DFT results

Compound	Symmetry	Case	measured	Theory	Remark	Result
Na2MnCl4	Pbam	-	-	WC	-	net magnetic moment μ 0.7 μB per atom
ordered Cd0.75Hg0.25S0.75Se0.25	#6	-1.5% [001] uniaxial strain	-	B3PW91	-	calculated band gap 1.6 eV
BaAl2SnO6	R32	-	-	PBEsol	-	a-axis length 5.353 Å; lattice parameter c 13.38 Å; ρ_calc 6.090 g/cm3; average nearest-neighbor distance ⟨dNN⟩ 2.002 Å
In3AsSb2	#44	-0.75% [100] uniaxial strain	-	PBE	-	mean atomic volume 34 Å³ per atom
NbMo3S5Se3	#156	-	-	GFN1-xTB (tight binding)	doubtful: it relaxed to a cell whose proportions differ from the given one's by over 8%	C33 90.02 GPa; C44 4.69 GPa; Poisson's ratio (Voigt–Reuss–Hill average) 0.323
ordered Hf1.5Zr0.5CN	#6	+1% [001] uniaxial strain	-	vdW-DF-cx	-	calculated band gap 0.0 eV
Si5CGe4	#160	+3% [1-100] uniaxial strain	-	r2SCAN	-	mean atomic volume 19 Å³ per atom
WTe2	-	sheet	-	PBEsol	-	DOS within ~0.2 eV of EF 0.167 states/eV per atom
ZrTiO4	I-4m2	-	ZrTiO4 (alloy, Pbcn): band gap 3.65 eV (diffuse reflectance at room temperature)	LDA	-	calculated direct band gap 2.551 eV
RhO2	P42/mnm	+0.75% uniaxial strain along [110]	-	PET-OMat-S (machine-learned potential)	-	strain energy per atom 0.645 meV atom⁻¹; uniaxial tensile stress (negative in compression) 2.583 GPa
α-cadmium sulfate	-	(001) plane strained biaxially by +3%, remaining dimensions unchanged	-	PBE	without LO-TO splitting	highest phonon wavenumber at q = 0 (without LO–TO splitting) 1081 cm^-1
Sn2ZrPb3O9	#164	-	-	r2SCAN+rVV10	-	mean atomic volume 14 Å³ per atom